Computed values

crystal & symmetry & system & experimental value & method & remark & result \\
\hline
NbO2 & P21/c & at 300 K & NbO2 (I41/a): thermal conductivity 2.9 W/(m K) (film, 52 nm, along c, 295 K, time-domain thermoreflectance) & DFT (r2SCAN) & - & phonon thermal conductivity 9.0 W m-1 K-1; isotopically pure lattice thermal conductivity 9.0 W m-1 K-1; lattice thermal conductivity including grain-boundary scattering (100 nm grains) 6.3 W m-1 K-1; lattice thermal diffusivity 3.3 mm²/s; CV/V 2.70 MJ/(m³ K); anharmonic linewidth/frequency (heat-capacity-weighted, %) 1.9 \\
Rh14Sr5B10 & Fmmm & - & - & DFT-PBEsol & - & plasma energy ħω_p 2.4 eV; r.m.s. band velocity at the Fermi level 0.40 ×10⁶ m/s; logarithmic average phonon frequency ω_log 28 meV; Allen–Dynes root-mean-square phonon frequency ω2 40 meV; Eliashberg function moment 2∫ω α²F(ω) dω 260 meV²; phonon energy ħω where cumulative λ(ω) reaches λ/2 23 meV \\
ZnCa2N2 & I4/mmm & - & - & DFT (r2SCAN) & - & rms atomic displacement of calcium per Cartesian direction at 0 K 0.047 Å; rms atomic displacement of zinc per Cartesian direction at 0 K 0.043 Å; rms atomic displacement of nitrogen per Cartesian direction at 0 K 0.059 Å \\
Sn3GeO5 & P2_1 & n-type carriers & - & HSE06 + SOC & - & thermopower at 900 K for a doping level of 1e+18 cm⁻³ -688 μV/K; thermopower at 900 K for a doping level of 1e+19 cm⁻³ -490 μV/K; thermopower at 900 K for a doping level of 1e+20 cm⁻³ -296 μV/K; thermopower at 900 K for a doping level of 1e+21 cm⁻³ -132 μV/K \\
Y5Lu11O24 & C2 & - & - & DFT (r2SCAN) & - & average LO phonon energy 71 meV \\
AuLuSi & P-6m2 & valence-band holes & - & r2SCAN + SOC & The undoped crystal's own electrons and holes change the coefficient by 10 μV/K or more up to 10²⁰ per cm³ at 300 K, up to 10²⁰ at 600 K and up to 10²¹ at 900 K, and the second set's often at heavier doping and lower temperature too. Those values, of which some even have their sign reversed, hang on the overlap, and on giving electrons and holes the same relaxation time. r2SCAN can close a real gap. HSE06 gives these bands no gap & maximum power factor per unit relaxation time (PF/τ) at room temperature 0.0014 ×10¹⁰ W/(m K² s); maximum power factor per unit relaxation time (PF/τ) at 600 K 0.25 ×10¹⁰ W/(m K² s); maximum power factor per unit relaxation time (PF/τ) at 900 K 1.2 ×10¹⁰ W/(m K² s) \\
Ga2ZnSe3S & P1 & - & - & hybrid DFT (HSE06) & - & electronic dielectric constant 6.14; refractive index (RI) 2.48; Δn 0.033; sub-bandgap reflectance 0.181; electronic polarisability 24.7 Å³ per formula unit \\
rhombohedral calcium uranate & - & valence-band holes & - & r2SCAN + SOC & - & maximum power factor per unit relaxation time (PF/τ) at room temperature 32 ×10¹⁰ W/(m K² s); maximum power factor per unit relaxation time (PF/τ) at 600 K 35 ×10¹⁰ W/(m K² s); maximum power factor per unit relaxation time (PF/τ) at 900 K 33 ×10¹⁰ W/(m K² s) \\
V23C6 & Fm-3m & - & - & DFT (r2SCAN) & - & rms atomic displacement of vanadium per Cartesian direction at 298 K 0.063 Å; rms atomic displacement of carbon per Cartesian direction at 298 K 0.068 Å \\
SnIn2ZnSb4 & I-42m & valence-band holes & - & HSE06 + SOC & - & thermopower at 900 K for a doping level of 1e+18 cm⁻³ -76 μV/K; thermopower at 900 K for a doping level of 1e+19 cm⁻³ 245 μV/K; thermopower at 900 K for a doping level of 1e+20 cm⁻³ 172 μV/K \\
GaGeO3 & P-31m & at 600 K & - & DFT (r2SCAN) & - & 100 × F_cubic/F_harmonic at classical thermal displacements 20; percentage contribution of four-phonon processes to the scattering of heat-carrying phonons 6; 100 × κC/(κP + κC) 4 \\
Ba2MgSi2O7 & P-421m & - & - & DFT (r2SCAN) & - & rms atomic displacement of barium per Cartesian direction at 0 K 0.037 Å; rms atomic displacement of magnesium per Cartesian direction at 0 K 0.050 Å; rms atomic displacement of silicon per Cartesian direction at 0 K 0.042 Å; rms atomic displacement of oxygen per Cartesian direction at 0 K 0.059 Å \\